Calculated properties

compound  space group  case  theory  remark  result  observed
Tl4SiS4  P-421c  -  DFT (PBE)  -  crystallographic density Dx 5.72 g cm⁻³; decomposition energy ΔEd (compound minus competing phases) 14 meV atom⁻¹; atomization energy per atom 3.29 eV atom⁻¹  Tl4SiS4 (monoclinic): density 6.59 g/cm³ (calculated from lattice parameters, X-ray)
Mn4Cu3SrO12  Im-3  -  DFT (PBE)  -  formation energy from the elements -1.47 eV atom⁻¹  -
TlK  R3m  -  r2SCAN meta-GGA  -  largest local moment 0.04 μB; Js 0.02 T; modulus of the electron spin polarization P(EF) 26 %; magnetic energy difference ΔE = E_other − EFM (lowest-energy other order) 7 meV per magnetic atom  -
Sn2AlRbTe6  P1  -  r2SCAN+rVV10  -  crystallographic density Dx 4.92 g cm⁻³; decomposition energy ΔEd (compound minus competing phases) 20 meV atom⁻¹; atomization energy per atom 3.14 eV atom⁻¹  -
Rb2MnCl4  I4/mmm  -  r2SCAN+U+rVV10  -  crystallographic density Dx 3.02 g cm⁻³; decomposition energy ΔEd (compound minus competing phases) -3 meV atom⁻¹  density 2.96 g/cm³ (K2NiF4 type, pycnometry)
CuBr-IV  P4/nmm  -  AFQMC on cohesion (with the RPA's size correction)  -  AFQMC atomization energy per atom 2.94 eV atom⁻¹; relative correlation contribution to the cohesive energy 48 %  CuBr (F-43m): cohesive energy 132.8 kcal/mol, or 2.879 eV per atom
ZnTl2Se4  Fd-3m  -  HSE06+D3  -  formation energy from the elements -0.28 eV atom⁻¹  -
Nb3Se4  P63/m  -  r2SCAN meta-GGA  -  crystallographic density Dx 6.41 g cm⁻³; decomposition energy ΔEd (compound minus competing phases) -59 meV atom⁻¹; atomization energy per atom 5.23 eV atom⁻¹; Fermi-level density of states 0.46 per eV per atom  -
TcVCl6  P-31c  -  r2SCAN+U+rVV10  -  crystallographic density Dx 3.31 g cm⁻³; decomposition energy ΔEd (compound minus competing phases) -44 meV atom⁻¹  -
Li2GeO3  C2/m  -  evGW0  -  calculated bandgap 7.51 eV  Li2GeO3 (phase not stated): optical gap 6.0 eV (approximate value, photoluminescence)
VK3S4  Cmc21  no spin  DFT (PBE)  -  formation energy from the elements -1.17 eV atom⁻¹  -
Ge3C8F6  R3  -  r2SCAN+rVV10  -  crystallographic density Dx 2.78 g cm⁻³; atomization energy per atom 5.76 eV atom⁻¹; Fermi-level density of states 0.001 per eV per atom  -
SrCuF6  R-3m  -  r2SCAN meta-GGA  -  crystallographic density Dx 4.49 g cm⁻³; decomposition energy ΔEd (compound minus competing phases) -4 meV atom⁻¹; atomization energy per atom 3.80 eV atom⁻¹; Fermi-level density of states 0.32 per eV per atom  -
LiCoC2N4  Pnnm  -  r2SCAN meta-GGA  -  net magnetization 0.00 μB/atom  -
FeB-type MnB  Pnma  -  r2SCAN meta-GGA  -  mean atomic volume 8.3 Å³/atom  volume 8.59 Å³/atom (300 K, diffraction)
YBaLiAs2  I-4m2  -  HSEsol  -  calculated bandgap 1.07 eV  -
FeH(OH)F2·H2O  C2/m  -  r2SCAN+rVV10  -  formation energy from the elements -1.44 eV atom⁻¹  -
MnSe2  Pnnm  -  r2SCAN+rVV10  -  current spin polarization P (maximized over direction) 35 %; largest altermagnetic band splitting 0.46 eV; average altermagnetic (AM) splitting of opposite-spin bands 0.075 eV; stabilization energy of the best altermagnetic state over the best non-altermagnetic state 31.5 meV per magnetic atom  -
ThTb2C2F2  R-3m  -  r2SCAN meta-GGA  -  formation energy from the elements -2.03 eV atom⁻¹  -
AgLi4F5  R-3m  -  r2SCAN+rVV10  -  crystallographic density Dx 4.12 g cm⁻³; decomposition energy ΔEd (compound minus competing phases) 15 meV atom⁻¹; atomization energy per atom 4.19 eV atom⁻¹  -
Ag2LiNaI4  P2/m  -  r2SCAN meta-GGA  -  net magnetization 0.00 μB/atom  -
ThIrGe  Pnma  -  r2SCAN meta-GGA  -  crystallographic density Dx 13.38 g cm⁻³; decomposition energy ΔEd (compound minus competing phases) 7 meV atom⁻¹; atomization energy per atom 6.61 eV atom⁻¹; Fermi-level density of states 0.93 per eV per atom  -
LiC8I  P3  -  r2SCAN+rVV10  -  mean atomic volume 13.0 Å³/atom  -
Ac2NiCoO6  P-3m1  -  r2SCAN+U  -  crystallographic density Dx 9.18 g cm⁻³; decomposition energy ΔEd (compound minus competing phases) 22 meV atom⁻¹  -
BiF3  Pnma  -  r2SCAN meta-GGA  -  Bi-s weight at the VB edge 26 %  -
Ti2BiNaO6  Cmc21  -  HSE06 hybrid DFT  -  calculated bandgap 3.66 eV  Bi0.5Na0.5TiO3 (rhombohedral perovskite, R3c): band gap 3.07 eV (powder, UV-vis absorption)
NbSnO3  P-1  -  r2SCAN+rVV10  -  mean atomic volume 16.0 Å³/atom  -
Mo3N4S7Cl4  P1  no spin  r2SCAN+rVV10  -  formation energy from the elements -0.62 eV atom⁻¹  -
VPdF6  P-1  -  r2SCAN+U  -  largest local moment 1.41 μB; Js 0.00 T; magnetic energy difference ΔE = E_other − EFM (lowest-energy other order) -40.7 meV per magnetic atom  -
Li4Mo5F19  C2/m  -  r2SCAN+U  the magnetic order is undecided  largest local moment 1.74 μB; Js 0.00 T; magnetic energy difference ΔE = E_other − EFM (lowest-energy other order) -5 meV per magnetic atom  -
Li4NiMoO6  C2  -  DFT (PBE)  -  mean atomic volume 8.9 Å³/atom  -
C3H3N3Cl4  C2  -  r2SCAN+D4  -  crystallographic density Dx 1.75 g cm⁻³  -